Calculated properties

orthorhombic In<sub>3</sub>GaSbAs<sub>3</sub> (Amm2, No. 38), (100) biaxial strain, ε = +3.6% | r2SCAN+D3(BJ) | energy relative to the unstrained structure: 24.81 meV atom⁻¹ | mean in-plane normal stress in the tension-positive convention: 3.813 GPa
rhombohedral TiSnPtS<sub>6</sub> (R3, No. 146) | r2SCAN+D3(BJ) | volume per atom: 20.8 Å3/atom
triclinic SrPb<sub>3</sub>Ga<sub>4</sub>O<sub>10</sub> (P1, No. 1) | MS-B86bl | calculated smallest direct gap: 1.642 eV
beta-AgAlO<sub>2</sub>, +1.2% shear, axes [001] and [010] | PBEsol (remark: without LO-TO splitting) | maximum zone-center phonon frequency (no LO-TO splitting): 844 cm^-1 [experiment: unstrained AgAlO2 (3-layer polytype, R-3m): highest zone-centre phonon 711 cm⁻¹ (powder, Raman)]
tetragonal Be<sub>2</sub>LiGaSe<sub>4</sub> (I-42m, No. 121) | HSE06 | calculated energy gap: 3.45 eV
cubic Li<sub>2</sub>PtH<sub>6</sub> (Fm-3m, No. 225), (001) biaxial strain, ε = +1.2% | HSE06 | calculated smallest direct gap: 5.585 eV
hexagonal Co<sub>3</sub>N, +1.5% axial strain in the [0001] direction | MACE-MPA-0 (machine-learned potential) | lowest zone-center optical phonon frequency (negative if imaginary): 109.8 cm^-1
tetragonal LaLuCu<sub>2</sub>O<sub>2</sub>Se<sub>2</sub> (P4mm, No. 99), (100) biaxial strain, ε = -2% | r2SCAN | static ε<sub>r</sub>: 19.2
In3AlP4 (I-42m), -2.4% biaxial strain in the (100) plane | PBEsol (remark: doubtful) | mean electronic dielectric constant ε<sub>∞</sub>: 10.19 | orientationally averaged refractive index in the long-wavelength limit: 3.192
hexagonal HfNiP (P-6m2, No. 187) | PBEsol | bulk resistivity at room temperature: 41.6 uOhm cm
monoclinic Zn4Au4Y2CaSr (C2/m), +2.4% (001) biaxial strain, out-of-plane dimension fixed | HSE06 | energy relative to the unstrained structure: 10.61 meV atom⁻¹ | mean in-plane normal stress in the tension-positive convention: 2.960 GPa
SrRuO3 (I4/mcm), +2% uniaxial strain along [001] | mBEEF | volume per atom: 12.3 Å3/atom [experiment: unstrained SrRuO3 (Pnma): volume 12.08 Å³/atom (diffraction)]